Computed values

ordered Cd0.5Zn0.5S (P-4m2, #115); TASK; computed bandgap energy 3.04 eV
Al5InO12W (P1, #1), +1% (001) biaxial strain; PBE; computed bandgap energy 2.94 eV
BaSrCdAs2 (P3m1), on the lattice of BaSrZnAs2; PBE (remark: doubtful: the gap is so narrow that the bands may be crossed or inverted); computed bandgap energy 0.08 eV
ordered Sn0.4Ge0.6S (C2/m, #12); rSCAN; computed bandgap energy 0.00 eV
cubic perovskite KSnI3 (Pm-3m); HSE03; computed bandgap energy 0.63 eV
ordered In0.25Ga0.75N (P3m1, #156), uniaxial strain ∥ [0001]: -0.8%; HSE06@PBE; computed bandgap energy 1.50 eV [measured: In0.25Ga0.75N (alloy, P63mc): band gap = 2.55 eV (film, 105 nm, 295 K, optical transmission)]
CdSeSnTe (R3m, #160), with the lattice vectors of SnGeSeTe; r2SCAN+rVV10+SOC; computed bandgap energy 0.00 eV
Ga2NP (P-3m1, #164), under an applied pressure of 1.5 GPa; rev-vdW-DF2; computed bandgap energy 0.00 eV
Ga3InS2Se2 (P3m1, #156), under an applied pressure of 1 GPa; optB86b-vdW; computed bandgap energy 0.92 eV
hexagonal diplatinum silicide, -1.5% (0001) biaxial strain; rev-vdW-DF2; computed bandgap energy 0.00 eV
AgORb (I4/mmm, #139); PBE; computed bandgap energy 1.42 eV
1T-hafnium diselenide, -0.8% (0001) biaxial strain; GW (G₀W₀@PBE); computed bandgap energy 0.84 eV [measured: unstrained HfSe2 (CdI2 type, P-3m1): band gap = 1.13 eV (indirect, optical absorption)]